Computed values

r²SCAN predicts that ZrTi4N2 [R-3m] (remark: the magnetic order is undecided) has a site magnetic moment (max.) of 0.24 Bohr magnetons, a μ$_{0M}$ of 0.00 T, a modulus of the electron spin polarization P(E$_F$) of 0.00 % and a FM stabilisation energy against the most favourable competing order of 0.0 meV per magnetic atom. r²SCAN gives Y$_4$NiMn$_3$O$_{12}$ [P-1] a site magnetic moment (max.) of 3.27 Bohr magnetons, a μ$_{0M}$ of 0.69 T and a FM stabilisation energy against the most favourable competing order of 6 meV per magnetic atom. r²SCAN gives MnCo$_5$Ga$_6$ [P4/mmm] a site magnetic moment (max.) of 3.17 Bohr magnetons, a μ$_{0M}$ of 0.17 T, a modulus of the electron spin polarization P(E$_F$) of 9 % and a FM stabilisation energy against the most favourable competing order of 26 meV per magnetic atom. r²SCAN predicts that MgTi$_4$Co$_5$ [P4/mmm] (remark: the magnetic order is undecided) has a site magnetic moment (max.) of 1.40 Bohr magnetons, a μ$_{0M}$ of 0.28 T, a modulus of the electron spin polarization P(E$_F$) of 52 % and a FM stabilisation energy against the most favourable competing order of 2 meV per magnetic atom. r²SCAN gives Mn$_3$CrSe$_6$ [R-3] a site magnetic moment (max.) of 4.08 Bohr magnetons, a μ$_{0M}$ of 0.83 T, a modulus of the electron spin polarization P(E$_F$) of 100 % and a FM stabilisation energy against the most favourable competing order of 54 meV per magnetic atom. In the lab, MnHg (Pm-3m) shows an ordered moment of 3.7 μB (powder, for Mn, neutron diffraction). revTPSS gives CsCl-type MnHg [Pm-3m] a site magnetic moment (max.) of 3.85 Bohr magnetons, a μ$_{0M}$ of 0.00 T, a modulus of the electron spin polarization P(E$_F$) of 0.00 % and a FM stabilisation energy against the most favourable competing order of -111 meV per magnetic atom. r²SCAN gives Pd [Fm-3m] a site magnetic moment (max.) of 0.44 Bohr magnetons, a μ$_{0M}$ of 0.32 T, a modulus of the electron spin polarization P(E$_F$) of 79 % and a FM stabilisation energy against the most favourable competing order of 12 meV per magnetic atom. As measured, Ca2Mn3O8 (C2/m) has an ordered moment of 2 μB (for Mn, 4 K, neutron powder diffraction). r2SCAN+U predicts that Ca$_2$Mn$_3$O$_8$ [C2/m] (remark: the magnetic order is undecided) has a site magnetic moment (max.) of 2.64 Bohr magnetons, a μ$_{0M}$ of 0.70 T and a FM stabilisation energy against the most favourable competing order of 0.0 meV per magnetic atom. r2SCAN+U gives Sr2CrO3Cl [P4/nmm] a site magnetic moment (max.) of 2.28 Bohr magnetons, a μ$_{0M}$ of 0.00 T and a FM stabilisation energy against the most favourable competing order of -8 meV per magnetic atom. r²SCAN predicts that Ba2ScIrO6 [Fm-3m] has a site magnetic moment (max.) of 0.82 Bohr magnetons, a μ$_{0M}$ of 0.17 T, a modulus of the electron spin polarization P(E$_F$) of 100 % and a FM stabilisation energy against the most favourable competing order of 39 meV per magnetic atom. r2SCAN+rVV10 predicts that GdZnSi$_3$ [Cmmm] has a site magnetic moment (max.) of 7.08 Bohr magnetons, a μ$_{0M}$ of 0.00 T, a modulus of the electron spin polarization P(E$_F$) of 0.00 % and a FM stabilisation energy against the most favourable competing order of -27 meV per magnetic atom. r2SCAN+U gives CrTaO$_4$ [I4$_1$md] a site magnetic moment (max.) of 2.44 Bohr magnetons, a μ$_{0M}$ of 0.00 T and a FM stabilisation energy against the most favourable competing order of -1 meV per magnetic atom. r2SCAN+U gives ScMoO$_2$ [C2/c] a site magnetic moment (max.) of 2.13 Bohr magnetons, a μ$_{0M}$ of 0.00 T and a FM stabilisation energy against the most favourable competing order of -567 meV per magnetic atom. r2SCAN+rVV10 gives Ti$_4$ZnBi$_2$ [I4/mcm] a site magnetic moment (max.) of 0.90 Bohr magnetons, a μ$_{0M}$ of 0.40 T, a modulus of the electron spin polarization P(E$_F$) of 29 % and a FM stabilisation energy against the most favourable competing order of 13 meV per magnetic atom. r²SCAN gives La$_3$CSb [Cmcm] (remark: the magnetic order is undecided) a site magnetic moment (max.) of 0.16 Bohr magnetons, a μ$_{0M}$ of 0.13 T and a modulus of the electron spin polarization P(E$_F$) of 12 %. r2SCAN+U predicts that NiTiTeO6 [P42nm] has a site magnetic moment (max.) of 1.71 Bohr magnetons, a μ$_{0M}$ of 0.00 T and a FM stabilisation energy against the most favourable competing order of -5 meV per magnetic atom. r²SCAN gives Nd$_2$Mn$_3$CuGe$_4$ [P-4m2] (remark: 4f moments left out) a site magnetic moment (max.) of 3.68 Bohr magnetons, a μ$_{0M}$ of 0.00 T, a modulus of the electron spin polarization P(E$_F$) of 0.00 % and a FM stabilisation energy against the most favourable competing order of -16 meV per magnetic atom. As measured, Ba2CoGe2O7 (P-421m) has an ordered moment of 2.81 μB (melilite type, orthorhombic Cmm2 description, single crystal, for Co, 0 K, unpolarized single-crystal neutron diffraction) and a saturation moment per atom of 0.275 μB (in a saturating field, in the basal plane, 4 K, magnetization). r2SCAN+U predicts that Ba$_2$CoGe$_2$O$_7$ [P-42$_1$m] has a site magnetic moment (max.) of 2.52 Bohr magnetons, a μ$_{0M}$ of 0.00 T and a FM stabilisation energy against the most favourable competing order of -3 meV per magnetic atom. r2SCAN+rVV10 predicts that NiAs-type TiSb (remark: the magnetic order is undecided) has a site magnetic moment (max.) of 0.29 Bohr magnetons, a μ$_{0M}$ of 0.00 T, a modulus of the electron spin polarization P(E$_F$) of 0.00 % and a FM stabilisation energy against the most favourable competing order of -2 meV per magnetic atom. r²SCAN predicts that Cu$_3$V$_4$O$_{12}$ [Im-3] has a site magnetic moment (max.) of 0.47 Bohr magnetons, a μ$_{0M}$ of 0.06 T and a modulus of the electron spin polarization P(E$_F$) of 100 %. r²SCAN predicts that Cd$_2$MnSnO$_6$ [R3] has a site magnetic moment (max.) of 2.54 Bohr magnetons, a μ$_{0M}$ of 0.00 T and a FM stabilisation energy against the most favourable competing order of -1 meV per magnetic atom. r²SCAN gives Ti$_6$InBi [Amm2] a site magnetic moment (max.) of 1.04 Bohr magnetons, a μ$_{0M}$ of 0.00 T, a modulus of the electron spin polarization P(E$_F$) of 0.00 % and a FM stabilisation energy against the most favourable competing order of -48 meV per magnetic atom. r²SCAN gives eta-carbide-type Zr$_3$Zn$_3$O a site magnetic moment (max.) of 0.04 Bohr magnetons, a μ$_{0M}$ of 0.03 T and a modulus of the electron spin polarization P(E$_F$) of 9 %. r2SCAN+U gives CrTa2O6 [P21/c] a site magnetic moment (max.) of 3.07 Bohr magnetons, a μ$_{0M}$ of 0.00 T and a FM stabilisation energy against the most favourable competing order of -3 meV per magnetic atom. r2SCAN+U predicts that Ti$_2$VO$_4$ [Fdd2] has a site magnetic moment (max.) of 2.00 Bohr magnetons and a μ$_{0M}$ of 0.16 T. r2SCAN+rVV10 predicts that CrPSe2S2 [C2/m] has a site magnetic moment (max.) of 2.77 Bohr magnetons, a μ$_{0M}$ of 0.00 T and a FM stabilisation energy against the most favourable competing order of -2 meV per magnetic atom. HSE predicts that GdO(NO$_3$) [Aem2] has a site magnetic moment (max.) of 6.86 Bohr magnetons, a μ$_{0M}$ of 0.00 T and a FM stabilisation energy against the most favourable competing order of -2 meV per magnetic atom. HSE gives Cs10Mo6N15 [R-3c] a site magnetic moment (max.) of 0.07 Bohr magnetons and a μ$_{0M}$ of 0.02 T. HSE gives HfV$_2$O$_6$ [C2/m] (remark: the magnetic order is undecided) a site magnetic moment (max.) of 0.72 Bohr magnetons, a μ$_{0M}$ of 0.00 T and a FM stabilisation energy against the most favourable competing order of -1 meV per magnetic atom. r²SCAN gives Li$_4$Sn$_3$V$_5$O$_{16}$ [P1] a site magnetic moment (max.) of 1.54 Bohr magnetons, a μ$_{0M}$ of 0.00 T and a FM stabilisation energy against the most favourable competing order of -2 meV per magnetic atom. r²SCAN gives MgFeO$_4$ [Cmcm] a site magnetic moment (max.) of 1.20 Bohr magnetons, a μ$_{0M}$ of 0.00 T and a FM stabilisation energy against the most favourable competing order of -15 meV per magnetic atom. r²SCAN gives Fe$_3$Al$_2$Ge [P-3m1] a site magnetic moment (max.) of 1.97 Bohr magnetons, a μ$_{0M}$ of 0.00 T and a modulus of the electron spin polarization P(E$_F$) of 0.00 %.